C12H4I4O2S4 [P-1] by DFT (LDA) → volume 15.2 Å3/atom; vs experiment: volume = 17.76 Å³/atom (300 K, diffraction)
Au6Ni5 [Immm] by DFT-r2SCAN → volume 14.8 Å3/atom
TiGe [P2₁3] by DFT-r2SCAN → volume 16.3 Å3/atom
Cd₂Sn₂SeTe₃ [R3̄m] by DFT-PBEsol → volume 27.7 Å3/atom
YbI2 [Pnnm] by r2SCAN+D4 → volume 39.6 Å3/atom
Bi5SeS4 [Immm] by PET-OMAD-S (machine-learned potential) → volume 25.1 Å3/atom
AmBr2 [P21/c] by DFT-PBEsol (remark: doubtful) → volume 30.5 Å3/atom
TiIn₂CoO₆ [R3] by CHGNet 0.3.0 (machine-learned potential) → volume 11.9 Å3/atom
NiRu₂HfGe₂ [P4̄m2] by DFT-PBEsol → volume 14.8 Å3/atom
antimony sesquioxide (Sb₂O₃) [P6₃mc] by TM → volume 13.5 Å3/atom; vs experiment: Sb2O3 (Fd-3m): volume = 17.10 Å³/atom (diffraction)
Cd₆S₅Te [R3], +1% [11̄00] uniaxial strain by DFT-PBEsol → volume 26.2 Å3/atom
Co10Au2In3Bi [Pmmm] by MACE-MPA-0 (machine-learned potential) → volume 14.3 Å3/atom
PdVSi [Pnma] by DFT-r2SCAN (remark: doubtful) → volume 13.9 Å3/atom
Pd5Zn [C2/m] by DFT-HSE06 → volume 14.7 Å3/atom
NiW₃Hf₂ [C2], at a pressure of 8 GPa by PET-OMat-S (machine-learned potential) → volume 16.5 Å3/atom
Ta₄BaC₆ [P4/mmm], +2% [110] uniaxial strain by DFT-r2SCAN → volume 15.2 Å3/atom
Zn₅Mg₂O₇ [Imm2], Imm2 configuration, 43% heteroatomic pairs by DFT-HSE06 → volume 12.0 Å3/atom
yttrium oxytelluride (Y₂O₂Te) [I4/mmm], biaxial ε∥ = +2%, (110) plane by DFT-r2SCAN → volume 19.8 Å3/atom
Ni₃Ir₄Fe₂ [C2/m] by PET-OMat-S (machine-learned potential) (remark: not the ground state) → volume 12.7 Å3/atom
CoIn2 [Fddd] by r2SCAN+rVV10 → volume 17.8 Å3/atom; vs experiment: volume = 18.46 Å³/atom (diffraction)
B1 cadmium monoxide, biaxial ε∥ = +1%, (001) plane by PET-MAD-S 1.6 (machine-learned potential) → volume 13.1 Å3/atom; vs experiment: unstrained CdO (Fm-3m): volume = 12.95 Å³/atom (diffraction)
RbLiTeBr4Cl2 [C2] by MACE-MPA-0+D3(BJ) (machine-learned potential) → volume 33.6 Å3/atom
iron orthovanadate (FeVO₄) [C2/m] by DFT-PBEsol (remark: not the ground state; doubtful) → volume 11.1 Å3/atom; vs experiment: FeVO4 (Cmcm): volume = 11.86 Å³/atom (diffraction)
Ni₃Te₄ [C2/m] by DFT-r2SCAN → volume 20.3 Å3/atom